Task: estimate the PBEsol result for LiPN2 (space group I-42d) (+2% uniaxial strain along [100]).
Answer: c 7.156 Å, ρ 2.914 g/cm3, mean nearest-neighbour distance 1.759 Å, d_min(Li–first shell) 2.104 Å, distance from Li to its farthest first-shell neighbor 2.106 Å and average transverse strain -0.461 %
In the lab, unstrained LiPN2 (I-42d) shows a = 4.575, c = 7.118 Å (diffraction).

Q: What does PBEsol give for tetragonal lead titanium oxide (space group P4mm) (remark: doubtful)?
A: The c is 4.246 Å.
In experiments on PbTiO3 (P4mm), a = 3.902, c = 4.143 Å (tetragonal perovskite).